Relaxed structures from a DFT study of interstitial W in MoO3 (Pnma)

They can include metastable forms and reference structures, such as a clean host or a free molecule. Learned potentials proposed many of the starting structures, and made any amorphous part.

A periodic cell (Mo64O192W, charge +4), relaxed in r2SCAN+rVV10:
257
Lattice="0 0 -15.6142 13.7642 0 -7.8071 0 -14.7136 -7.8071" pbc="T T T"
Mo 12.374 -11.982 -27.641
O 8.088 -13.752 -27.35
O 12.871 -13.815 -27.307
O 10.729 -11.972 -27.346
O 12.877 -10.142 -27.303
O 10.077 -14.057 -25.565
Mo 8.421 -13.945 -25.624
Mo 8.425 -10.01 -25.588
O 10.081 -9.918 -25.513
O 6.016 -13.766 -25.362
O 12.615 -11.97 -25.402
O 12.51 -8.299 -25.413
O 8.23 -11.982 -25.156
O 10.613 -11.98 -23.697
Mo 12.451 -11.956 -23.711
Mo 12.317 -8.243 -23.69
Mo 12.314 -4.571 -23.732
O 8.154 -13.705 -23.578
O 10.658 -4.548 -23.605
O 8.151 -10.34 -23.507
O 10.669 -8.295 -23.458
O 8.127 -6.401 -23.477
O 12.85 -13.779 -23.4
O 5.617 -11.941 -23.378
O 12.825 -10.157 -23.394
O 12.828 -6.425 -23.418
O 12.861 -2.742 -23.437
O 3.119 -13.817 -23.23
Mo 1.462 -13.805 -23.085
W 8.784 -12.077 -23.127
Mo 8.378 -6.341 -21.755
Mo 8.348 -2.722 -21.785
O 9.827 -13.333 -21.74
O 7.655 -11.95 -21.613
O 9.735 -10.589 -21.63
O 10.036 -6.32 -21.61
O 12.515 -4.582 -21.554
O 10.003 -2.764 -21.622
O 12.604 -0.924 -21.564
O 5.72 -13.83 -21.478
O 12.436 -11.975 -21.528
O 12.593 -8.298 -21.535
O 7.915 -8.239 -21.47
O 5.955 -6.435 -21.479
O 7.787 -4.564 -21.473
O 1.22 -13.816 -21.363
O 1.254 -10.122 -21.366
O 6.097 -10.085 -21.431
O 3.77 -11.831 -21.327
O 3.741 -8.295 -21.325
Mo 5.418 -12.023 -21.185
Mo 8.154 -10.022 -21.17
Mo 5.395 -8.233 -21.182
Mo 9.214 -14.522 -20.626
Mo 12.336 -11.935 -19.782
Mo 12.29 -8.271 -19.821
Mo 12.309 -4.594 -19.826
Mo 12.341 -0.943 -19.848
O 10.624 -8.352 -19.749
O 10.682 -0.973 -19.728
O 8.12 -6.415 -19.608
O 10.658 -4.557 -19.63
O 8.152 -2.794 -19.585
O 12.905 -13.792 -19.503
O 8.2 -13.713 -19.49
O 10.69 -12.067 -19.523
O 0.911 -11.971 -19.503
O 5.692 -11.958 -19.46
O 12.834 -10.123 -19.509
O 0.935 -8.293 -19.478
O 5.649 -8.273 -19.459
O 12.8 -6.444 -19.517
O 12.871 -2.761 -19.508
O 3.118 -13.797 -19.384
O 8.125 -10.123 -19.448
O 3.128 -6.445 -19.361
O 5.665 -4.593 -19.44
O 3.123 -10.123 -19.329
Mo 1.466 -13.814 -19.195
Mo 1.469 -10.133 -19.187
Mo 1.474 -6.459 -19.201
Mo 8.351 -6.466 -17.87
Mo 8.349 -2.83 -17.866
O 12.5 -8.287 -17.652
O 10.009 -6.495 -17.719
O 10.002 -2.755 -17.659
O 6.015 -13.78 -17.559
O 12.589 -11.964 -17.637
O 10.03 -10.101 -17.572
O 7.792 -8.265 -17.583
O 5.966 -6.438 -17.568
O 12.546 -4.6 -17.63
O 5.981 -2.76 -17.557
O 12.46 -0.93 -17.635
O 1.243 -13.786 -17.46
O 9.99 -13.813 -17.508
O 1.219 -10.152 -17.456
O 5.986 -10.121 -17.544
O 1.237 -6.431 -17.477
O 7.821 -4.623 -17.533
O 1.222 -2.749 -17.509
O 7.793 -0.969 -17.55
Mo 8.335 -13.778 -17.36
O 3.77 -11.97 -17.433
O 7.859 -11.942 -17.444
Mo 8.382 -10.103 -17.404
O 3.78 -8.277 -17.405
O 3.779 -4.601 -17.411
O 3.803 -0.897 -17.414
Mo 5.424 -11.95 -17.27
Mo 5.438 -8.273 -17.253
Mo 5.436 -4.603 -17.252
Mo 5.457 -0.915 -17.252
Mo 12.345 -11.954 -15.914
Mo 12.335 -8.288 -15.917
Mo 12.318 -4.628 -15.912
Mo 12.358 -0.955 -15.919
O 10.687 -11.941 -15.742
O 10.686 -8.304 -15.693
O 8.142 -6.485 -15.688
O 10.663 -4.646 -15.749
O 8.135 -2.783 -15.665
O 8.111 -13.845 -15.564
O 12.86 -13.801 -15.616
O 0.817 -11.961 -15.581
O 8.171 -10.057 -15.581
O 12.879 -10.123 -15.608
O 0.91 -8.278 -15.608
O 12.863 -6.45 -15.6
O 0.911 -4.59 -15.608
O 12.841 -2.765 -15.587
O 0.91 -0.916 -15.627
O 10.72 -0.878 -15.565
O 3.106 -13.781 -15.453
O 5.649 -11.959 -15.537
O 3.113 -10.133 -15.454
O 5.675 -8.286 -15.528
O 5.671 -4.604 -15.527
O 3.102 -2.756 -15.495
O 5.683 -0.927 -15.519
O 3.113 -6.423 -15.442
Mo 1.453 -13.814 -15.303
Mo 1.46 -10.088 -15.301
Mo 1.459 -6.416 -15.295
Mo 1.451 -2.751 -15.293
Mo 8.364 -6.517 -13.958
Mo 8.361 -2.898 -13.954
O 10.02 -6.494 -13.791
O 10.024 -2.859 -13.764
Mo 8.392 -13.784 -13.706
O 10.045 -13.75 -13.702
O 7.857 -11.958 -13.692
O 12.522 -11.973 -13.747
O 10.055 -10.177 -13.684
Mo 8.402 -10.145 -13.722
O 12.59 -8.3 -13.727
O 7.819 -4.66 -13.651
O 12.542 -4.608 -13.706
O 6.063 -2.753 -13.665
O 8.062 -0.895 -13.658
O 12.599 -0.909 -13.672
O 1.219 -13.815 -13.576
O 5.981 -13.785 -13.643
O 1.226 -10.119 -13.578
O 5.984 -10.13 -13.637
O 7.814 -8.288 -13.598
O 1.215 -6.436 -13.574
O 5.971 -6.446 -13.648
O 1.25 -2.752 -13.567
O 3.771 -11.951 -13.493
O 3.787 -8.281 -13.503
O 3.804 -4.559 -13.509
O 3.709 -1.081 -13.466
Mo 5.428 -11.954 -13.361
Mo 5.459 -4.601 -13.351
Mo 5.362 -0.951 -13.375
Mo 5.443 -8.283 -13.342
Mo 12.341 -8.317 -12.012
Mo 12.307 -4.676 -11.987
Mo 12.526 -0.928 -11.967
O 10.611 -0.625 -11.972
O 10.684 -8.284 -11.874
O 8.144 -6.445 -11.755
O 10.653 -4.689 -11.826
O 8.124 -2.743 -11.799
O 0.931 -11.946 -11.716
O 8.12 -10.174 -11.706
O 0.908 -8.273 -11.699
O 12.868 -6.465 -11.686
O 0.896 -4.608 -11.701
O 12.731 -2.726 -11.704
O 0.931 -0.932 -11.667
O 5.684 -0.919 -11.659
O 3.112 -13.823 -11.584
O 5.691 -11.964 -11.625
O 3.125 -10.085 -11.554
O 5.681 -8.293 -11.614
O 3.107 -6.431 -11.553
O 5.684 -4.603 -11.624
O 3.106 -2.812 -11.508
Mo 1.462 -13.752 -11.398
Mo 1.47 -10.085 -11.394
Mo 1.453 -6.435 -11.388
Mo 1.451 -2.78 -11.37
Mo 8.352 -2.736 -10.052
Mo 8.36 -6.395 -10.033
O 10.016 -6.458 -9.856
O 10.014 -2.682 -9.93
O 12.426 -0.9 -9.857
O 6.017 -10.161 -9.759
O 7.838 -4.579 -9.758
O 12.57 -4.581 -9.846
O 5.966 -2.762 -9.762
O 7.801 -0.919 -9.795
O 1.255 -13.795 -9.679
O 1.232 -10.125 -9.675
O 7.817 -8.265 -9.689
O 5.99 -6.452 -9.733
O 1.224 -6.434 -9.662
O 3.71 -11.973 -9.635
O 3.808 -8.292 -9.604
O 3.783 -4.621 -9.594
O 1.206 -2.771 -9.642
O 3.788 -0.902 -9.63
Mo 5.364 -11.962 -9.494
Mo 5.445 -0.924 -9.469
Mo 5.461 -8.297 -9.447
Mo 5.439 -4.605 -9.447
Mo 12.312 -0.908 -8.097
O 8.129 -2.724 -7.908
O 10.668 -0.911 -7.854
O 0.926 -11.969 -7.782
O 0.919 -8.286 -7.801
O 0.923 -4.603 -7.767
O 0.876 -0.921 -7.796
O 3.112 -10.108 -7.677
O 5.685 -8.318 -7.712
O 5.673 -4.59 -7.722
O 3.106 -2.751 -7.652
O 5.672 -0.904 -7.742
O 3.116 -6.457 -7.649
Mo 1.461 -10.124 -7.48
Mo 1.462 -6.458 -7.483
Mo 1.455 -2.782 -7.489
O 5.967 -2.745 -5.857
O 1.235 -6.456 -5.754
O 1.221 -2.729 -5.751
O 7.821 -0.937 -5.804
O 3.77 -4.573 -5.705
O 3.781 -0.919 -5.707
Mo 5.428 -4.575 -5.549
Mo 5.439 -0.909 -5.545
O 0.923 -4.593 -3.902
O 0.806 -0.928 -3.886
O 5.671 -0.908 -3.817
O 3.148 -2.751 -3.734
Mo 1.496 -2.801 -3.607

A periodic cell (Mo64O192W, charge +2, atomic moments summing to 1.9 μB), relaxed in r2SCAN+rVV10 with forces of up to 0.21 eV/Å left:
257
Lattice="0 0 -15.6142 13.7642 0 -7.8071 0 -14.7136 -7.8071" pbc="T T T"
Mo 12.321 -11.963 -27.643
O 10.666 -11.959 -27.459
O 8.118 -13.773 -27.364
O 12.864 -10.12 -27.363
O 12.873 -13.789 -27.328
Mo 8.39 -10.116 -25.68
Mo 8.368 -13.788 -25.645
O 10.025 -13.783 -25.504
O 12.542 -11.941 -25.463
O 10.042 -10.125 -25.502
O 12.534 -8.301 -25.461
O 7.816 -11.931 -25.348
O 6.018 -13.783 -25.188
Mo 12.327 -11.956 -23.737
Mo 12.321 -8.286 -23.734
Mo 12.327 -4.616 -23.737
O 10.669 -11.963 -23.555
O 10.669 -4.603 -23.567
O 8.184 -10.117 -23.463
O 10.663 -8.286 -23.549
O 8.213 -6.427 -23.469
O 8.191 -13.785 -23.449
O 12.871 -13.789 -23.442
O 5.58 -11.527 -23.419
O 12.855 -10.121 -23.412
O 12.859 -6.451 -23.441
O 12.863 -2.781 -23.413
O 3.114 -13.706 -23.22
Mo 1.45 -13.803 -23.123
W 4.6 -10.026 -22.861
Mo 8.429 -6.338 -21.751
Mo 8.389 -2.7 -21.761
Mo 8.438 -13.88 -21.734
Mo 8.407 -10.129 -21.749
O 10.089 -13.836 -21.586
O 12.536 -11.974 -21.554
O 10.059 -10.147 -21.572
O 12.534 -8.27 -21.554
O 10.081 -6.399 -21.57
O 12.54 -4.612 -21.553
O 10.045 -2.705 -21.605
O 12.538 -0.923 -21.559
O 5.92 -13.817 -21.534
O 7.761 -11.987 -21.462
O 1.297 -10.115 -21.479
O 4.107 -8.785 -21.475
O 7.81 -8.247 -21.474
O 6.039 -6.386 -21.523
O 1.176 -13.793 -21.4
O 4.064 -11.542 -21.446
O 6.181 -10.119 -21.382
O 7.897 -4.559 -21.445
Mo 5.701 -12.081 -21.081
Mo 5.82 -8.183 -20.973
Mo 12.307 -11.968 -19.833
Mo 12.302 -8.273 -19.833
Mo 12.322 -4.589 -19.828
Mo 12.33 -0.918 -19.831
O 10.646 -11.977 -19.666
O 10.642 -8.272 -19.67
O 10.664 -4.567 -19.653
O 8.115 -13.774 -19.601
O 8.15 -10.105 -19.58
O 8.111 -6.458 -19.589
O 8.152 -2.734 -19.581
O 10.676 -0.907 -19.65
O 12.844 -13.802 -19.508
O 3.121 -13.708 -19.482
O 0.902 -11.936 -19.544
O 12.821 -10.12 -19.534
O 0.895 -8.3 -19.54
O 3.12 -6.534 -19.461
O 12.835 -6.437 -19.507
O 12.866 -2.75 -19.532
O 5.722 -12.065 -19.377
O 5.697 -4.645 -19.43
O 3.083 -10.111 -19.337
O 5.675 -8.131 -19.295
Mo 1.467 -13.784 -19.248
Mo 1.424 -10.117 -19.176
Mo 1.466 -6.454 -19.243
Mo 8.35 -13.8 -17.858
Mo 8.351 -6.422 -17.85
Mo 8.362 -2.743 -17.856
Mo 8.367 -10.109 -17.834
O 10.005 -13.81 -17.71
O 10.02 -10.113 -17.67
O 10.007 -6.416 -17.707
O 10.017 -2.741 -17.688
O 12.558 -0.92 -17.654
O 12.488 -11.962 -17.642
O 7.816 -11.946 -17.563
O 12.483 -8.279 -17.642
O 7.826 -4.595 -17.56
O 12.532 -4.568 -17.645
O 5.994 -2.748 -17.577
O 1.288 -13.773 -17.519
O 6.015 -13.793 -17.477
O 1.198 -10.119 -17.462
O 5.971 -10.11 -17.526
O 7.819 -8.279 -17.549
O 1.277 -6.465 -17.513
O 1.223 -2.764 -17.489
O 7.84 -0.908 -17.524
O 3.81 -11.96 -17.419
O 3.792 -8.268 -17.362
O 6.011 -6.432 -17.433
O 3.805 -4.619 -17.438
O 3.805 -0.882 -17.372
Mo 5.461 -11.954 -17.258
Mo 5.445 -8.267 -17.231
Mo 5.458 -4.578 -17.235
Mo 5.46 -0.917 -17.228
Mo 12.263 -12.036 -15.924
Mo 12.261 -8.202 -15.923
Mo 12.292 -4.552 -15.923
Mo 12.335 -0.91 -15.93
O 10.606 -11.983 -15.75
O 10.634 -4.544 -15.765
O 10.677 -0.916 -15.758
O 8.148 -13.783 -15.686
O 8.1 -10.122 -15.676
O 10.605 -8.255 -15.743
O 8.157 -6.444 -15.678
O 8.133 -2.776 -15.666
O 12.776 -13.836 -15.628
O 0.914 -11.955 -15.614
O 12.846 -10.12 -15.611
O 0.909 -8.286 -15.613
O 12.772 -6.402 -15.627
O 0.916 -4.611 -15.63
O 12.869 -2.744 -15.604
O 0.932 -0.927 -15.617
O 3.119 -13.792 -15.464
O 5.665 -11.914 -15.49
O 3.095 -10.123 -15.473
O 5.691 -8.342 -15.471
O 3.111 -6.445 -15.452
O 5.65 -4.53 -15.508
O 3.114 -2.79 -15.489
O 5.692 -0.994 -15.484
Mo 1.458 -13.8 -15.314
Mo 1.436 -10.121 -15.298
Mo 1.449 -6.441 -15.312
Mo 1.458 -2.769 -15.314
Mo 8.352 -13.772 -13.955
Mo 8.377 -10.119 -13.949
Mo 8.364 -6.46 -13.95
Mo 8.383 -2.809 -13.945
O 10.007 -13.789 -13.775
O 12.52 -11.963 -13.762
O 10.034 -10.126 -13.828
O 12.517 -8.278 -13.76
O 10.019 -6.442 -13.774
O 12.543 -4.6 -13.751
O 10.04 -2.794 -13.799
O 6 -13.828 -13.682
O 7.814 -11.943 -13.655
O 7.832 -8.294 -13.657
O 5.997 -6.42 -13.7
O 12.55 -0.911 -13.747
O 1.217 -13.799 -13.594
Mo 5.387 -11.962 -13.551
O 1.21 -10.12 -13.571
Mo 5.386 -8.296 -13.564
O 1.2 -6.44 -13.593
O 7.842 -4.62 -13.631
O 1.243 -2.772 -13.587
O 6.008 -2.8 -13.585
O 7.863 -0.937 -13.643
O 3.734 -11.953 -13.534
O 5.902 -10.127 -13.513
O 3.733 -8.299 -13.527
O 3.792 -4.632 -13.489
O 3.76 -1.028 -13.505
Mo 5.418 -1.029 -13.373
Mo 5.446 -4.66 -13.319
Mo 12.318 -8.275 -12.027
Mo 12.331 -4.604 -12.024
Mo 12.329 -0.934 -12.023
O 10.67 -0.946 -11.852
O 8.176 -10.122 -11.792
O 10.663 -8.283 -11.844
O 8.127 -6.45 -11.757
O 10.675 -4.604 -11.848
O 8.149 -2.767 -11.78
O 5.692 -12.111 -11.678
O 0.884 -11.965 -11.71
O 0.884 -8.274 -11.709
O 5.747 -8.119 -11.712
O 12.865 -6.448 -11.714
O 0.891 -4.596 -11.712
O 12.869 -2.773 -11.724
O 0.954 -0.915 -11.715
O 5.684 -0.869 -11.659
O 3.087 -13.808 -11.6
O 3.077 -6.417 -11.609
O 5.674 -4.676 -11.58
O 3.064 -10.126 -11.546
O 3.116 -2.804 -11.547
Mo 1.433 -13.807 -11.409
Mo 1.401 -10.119 -11.426
Mo 1.424 -6.43 -11.41
Mo 1.458 -2.763 -11.403
Mo 8.369 -2.765 -10.053
O 5.934 -10.108 -9.992
Mo 8.384 -6.436 -10.038
Mo 5.452 -11.971 -9.884
Mo 5.467 -8.23 -9.932
O 10.042 -6.444 -9.901
O 10.024 -2.764 -9.893
O 3.797 -12.012 -9.777
O 3.811 -8.2 -9.836
O 12.552 -4.605 -9.847
O 6.001 -2.754 -9.783
O 12.534 -0.955 -9.84
O 7.825 -0.913 -9.765
O 1.241 -13.815 -9.678
O 1.112 -10.119 -9.704
O 7.836 -8.293 -9.748
O 1.24 -6.423 -9.679
O 7.854 -4.599 -9.73
O 1.223 -2.762 -9.679
O 6.038 -6.433 -9.601
O 3.814 -4.631 -9.561
O 3.809 -0.896 -9.646
Mo 5.47 -4.584 -9.419
Mo 5.462 -0.927 -9.432
Mo 12.291 -0.971 -8.119
O 3.011 -10.101 -8.012
O 10.633 -0.969 -7.965
O 5.612 -8.649 -7.898
O 8.144 -2.727 -7.87
O 0.807 -12.028 -7.846
O 0.797 -8.211 -7.844
O 0.937 -4.601 -7.807
O 0.927 -0.916 -7.823
O 5.707 -4.513 -7.686
O 3.122 -2.743 -7.674
O 5.65 -0.976 -7.71
Mo 1.078 -10.12 -7.554
O 3.114 -6.555 -7.614
Mo 1.453 -6.441 -7.507
Mo 1.466 -2.76 -7.505
O 1.184 -6.448 -5.782
O 1.248 -2.755 -5.778
O 6.021 -2.736 -5.776
O 7.835 -0.895 -5.823
O 3.793 -4.563 -5.69
O 3.801 -0.91 -5.682
Mo 5.45 -4.55 -5.537
Mo 5.454 -0.895 -5.503
O 0.952 -4.611 -3.907
O 0.902 -0.928 -3.905
O 5.67 -0.849 -3.761
O 3.122 -2.73 -3.741
Mo 1.463 -2.764 -3.598

A periodic cell (Mo64O192W), relaxed in r2SCAN+rVV10 with forces of up to 0.19 eV/Å left:
257
Lattice="0 0 -15.6142 13.7642 0 -7.8071 0 -14.7136 -7.8071" pbc="T T T"
Mo 12.311 -11.956 -27.645
O 10.651 -11.956 -27.489
O 8.132 -13.785 -27.423
O 12.832 -13.792 -27.32
O 12.832 -10.119 -27.32
Mo 8.438 -13.935 -25.725
O 10.102 -13.912 -25.619
O 10.102 -9.997 -25.618
O 12.533 -8.277 -25.451
O 6.117 -13.795 -25.358
O 12.383 -11.955 -25.396
O 7.99 -11.955 -25.341
Mo 12.15 -11.955 -23.686
Mo 12.301 -8.263 -23.727
Mo 12.345 -4.59 -23.734
O 10.644 -8.224 -23.564
O 8.17 -6.381 -23.551
O 10.691 -4.577 -23.57
O 8.35 -13.83 -23.546
O 10.424 -11.954 -23.519
O 8.348 -10.079 -23.547
O 12.727 -13.765 -23.412
O 12.729 -10.145 -23.412
O 12.863 -6.436 -23.43
O 12.889 -2.759 -23.421
O 3.12 -13.807 -23.301
O 6.202 -11.955 -23.348
W 8.069 -11.955 -23.283
Mo 1.467 -13.796 -23.124
Mo 8.368 -6.428 -21.812
Mo 8.348 -2.771 -21.779
O 7.861 -8.237 -21.557
O 10.024 -6.417 -21.622
O 12.577 -4.601 -21.557
O 10.008 -2.787 -21.614
O 12.579 -0.916 -21.554
Mo 8.54 -13.846 -21.491
O 3.825 -11.957 -21.505
O 12.445 -11.955 -21.543
O 6.036 -10.123 -21.45
Mo 8.537 -10.063 -21.493
O 12.534 -8.27 -21.549
O 6.01 -6.432 -21.49
O 7.817 -4.599 -21.475
O 1.241 -13.784 -21.396
O 6.037 -13.787 -21.449
O 10.189 -13.849 -21.438
O 1.241 -10.126 -21.396
O 10.186 -10.059 -21.438
O 3.827 -8.306 -21.357
O 7.799 -11.955 -21.259
Mo 5.461 -11.956 -21.22
Mo 5.486 -8.281 -21.205
Mo 12.313 -11.954 -19.8
Mo 12.343 -8.264 -19.817
Mo 12.351 -4.602 -19.831
Mo 12.333 -0.932 -19.833
O 10.696 -4.622 -19.669
O 10.675 -0.974 -19.698
O 10.66 -11.952 -19.563
O 10.691 -8.229 -19.613
O 8.154 -6.465 -19.61
O 8.15 -2.795 -19.6
O 8.188 -13.876 -19.549
O 12.846 -13.794 -19.52
O 0.865 -11.955 -19.511
O 12.848 -10.115 -19.52
O 8.185 -10.033 -19.549
O 0.922 -8.283 -19.526
O 5.699 -8.267 -19.467
O 12.896 -6.436 -19.519
O 12.88 -2.762 -19.523
O 3.091 -13.748 -19.384
O 5.572 -11.954 -19.446
O 3.091 -10.163 -19.387
O 3.129 -6.457 -19.382
O 5.676 -4.617 -19.439
Mo 1.434 -13.79 -19.22
Mo 1.435 -10.12 -19.221
Mo 1.474 -6.441 -19.219
Mo 8.355 -6.469 -17.884
Mo 8.393 -2.847 -17.878
Mo 8.368 -13.798 -17.776
Mo 8.366 -10.111 -17.778
O 10.012 -6.452 -17.697
O 12.576 -4.604 -17.653
O 10.053 -2.842 -17.734
O 10.022 -13.802 -17.63
O 7.831 -11.954 -17.602
O 12.564 -11.955 -17.644
O 10.02 -10.104 -17.63
O 12.573 -8.276 -17.645
O 5.997 -6.442 -17.572
O 7.82 -4.639 -17.583
O 6.008 -2.78 -17.561
O 7.892 -0.975 -17.611
O 12.532 -0.92 -17.644
O 1.191 -13.787 -17.494
O 5.987 -13.81 -17.536
O 1.193 -10.123 -17.495
O 5.987 -10.1 -17.535
O 7.82 -8.282 -17.533
O 1.239 -6.453 -17.494
O 1.254 -2.756 -17.492
O 3.722 -11.956 -17.432
Mo 5.377 -11.955 -17.423
O 3.781 -8.314 -17.449
O 3.793 -4.607 -17.423
O 3.828 -0.874 -17.447
Mo 5.438 -8.288 -17.28
Mo 5.453 -4.613 -17.266
Mo 5.486 -0.925 -17.312
Mo 12.345 -11.955 -15.918
Mo 12.351 -8.274 -15.919
Mo 12.346 -4.607 -15.927
Mo 12.3 -0.934 -15.92
O 10.691 -4.622 -15.765
O 10.643 -0.974 -15.759
O 8.106 -13.78 -15.7
O 10.688 -11.955 -15.743
O 8.105 -10.128 -15.698
O 10.695 -8.267 -15.743
O 8.13 -6.44 -15.694
O 8.17 -2.815 -15.743
O 12.874 -13.794 -15.616
O 0.808 -11.955 -15.638
O 5.629 -11.955 -15.573
O 12.875 -10.117 -15.616
O 0.871 -8.3 -15.617
O 12.89 -6.438 -15.614
O 0.951 -4.607 -15.615
O 12.862 -2.761 -15.623
O 0.937 -0.921 -15.619
O 5.721 -0.921 -15.57
O 3.055 -13.763 -15.487
O 3.056 -10.148 -15.488
O 5.643 -8.247 -15.531
O 3.106 -6.488 -15.483
O 5.68 -4.615 -15.539
O 3.135 -2.745 -15.483
Mo 1.401 -13.774 -15.321
Mo 1.402 -10.136 -15.322
Mo 1.452 -6.455 -15.316
Mo 1.481 -2.762 -15.315
Mo 8.338 -13.799 -13.962
Mo 8.338 -10.112 -13.961
Mo 8.349 -6.427 -13.971
Mo 8.37 -2.769 -14.004
O 9.996 -13.799 -13.808
O 9.996 -10.114 -13.808
O 10.008 -6.414 -13.807
O 10.027 -2.783 -13.817
Mo 5.401 -11.955 -13.701
O 7.812 -11.956 -13.682
O 12.549 -11.956 -13.747
O 7.84 -8.284 -13.662
O 12.58 -8.281 -13.746
O 7.819 -4.598 -13.667
O 12.577 -4.596 -13.749
O 6.012 -2.764 -13.68
O 7.864 -0.959 -13.748
O 12.533 -0.927 -13.742
O 1.189 -13.772 -13.591
O 5.994 -13.819 -13.644
O 3.75 -11.957 -13.603
O 1.189 -10.138 -13.592
O 5.991 -10.091 -13.642
O 1.237 -6.453 -13.588
O 6.013 -6.427 -13.639
O 1.256 -2.755 -13.588
O 3.787 -8.312 -13.509
O 3.807 -4.606 -13.534
O 3.829 -0.889 -13.546
Mo 5.447 -8.285 -13.383
Mo 5.467 -4.6 -13.36
Mo 5.488 -0.915 -13.396
Mo 12.334 -8.265 -12.025
Mo 12.35 -4.595 -12.024
Mo 12.342 -0.932 -12.011
O 10.675 -8.225 -11.889
O 10.695 -4.577 -11.863
O 8.132 -10.125 -11.809
O 8.151 -6.402 -11.792
O 8.156 -2.732 -11.803
O 10.689 -0.967 -11.807
O 0.88 -11.955 -11.721
O 5.639 -11.956 -11.689
O 0.937 -8.284 -11.716
O 12.88 -6.435 -11.716
O 0.955 -4.597 -11.715
O 12.895 -2.76 -11.712
O 0.921 -0.913 -11.718
O 5.7 -0.931 -11.657
O 3.107 -13.734 -11.581
O 3.107 -10.175 -11.585
O 5.699 -8.263 -11.627
O 3.135 -6.445 -11.575
O 5.676 -4.581 -11.629
O 3.129 -2.736 -11.574
Mo 1.451 -13.786 -11.415
Mo 1.452 -10.124 -11.416
Mo 1.48 -6.439 -11.411
Mo 1.474 -2.755 -11.411
Mo 8.439 -9.975 -10.11
Mo 8.394 -6.349 -10.07
Mo 8.358 -2.727 -10.077
Mo 5.536 -11.954 -9.907
O 10.055 -6.353 -9.927
O 10.015 -2.746 -9.89
O 7.891 -8.221 -9.806
O 6.008 -6.415 -9.752
O 7.821 -4.557 -9.777
O 12.575 -4.593 -9.846
O 6.001 -2.754 -9.762
O 12.573 -0.921 -9.838
O 1.234 -13.785 -9.688
O 1.236 -10.125 -9.689
O 6.116 -10.115 -9.746
O 1.254 -6.439 -9.685
O 1.24 -2.742 -9.686
O 7.824 -0.914 -9.727
O 3.917 -11.954 -9.551
O 3.828 -8.321 -9.642
O 3.792 -4.581 -9.616
O 3.781 -0.882 -9.637
Mo 5.485 -8.269 -9.506
Mo 5.452 -4.581 -9.46
Mo 5.439 -0.908 -9.472
Mo 12.351 -0.923 -8.112
O 8.131 -2.757 -7.888
O 10.694 -0.931 -7.937
O 0.932 -11.955 -7.814
O 0.938 -8.275 -7.812
O 5.72 -8.277 -7.764
O 0.952 -4.588 -7.808
O 0.87 -0.896 -7.809
O 3.12 -10.104 -7.687
O 3.136 -6.45 -7.679
O 5.679 -4.582 -7.732
O 3.105 -2.705 -7.673
O 5.646 -0.949 -7.723
Mo 1.467 -10.114 -7.51
Mo 1.481 -6.434 -7.508
Mo 1.451 -2.74 -7.508
O 7.841 -0.914 -5.856
O 1.258 -6.44 -5.782
O 6.013 -2.769 -5.834
O 1.235 -2.743 -5.78
O 3.806 -4.59 -5.728
O 3.788 -0.882 -5.701
Mo 5.466 -4.596 -5.555
Mo 5.448 -0.911 -5.576
O 0.955 -4.599 -3.908
O 0.936 -0.912 -3.909
O 3.134 -2.748 -3.768
O 5.701 -0.933 -3.82
Mo 1.479 -2.757 -3.604
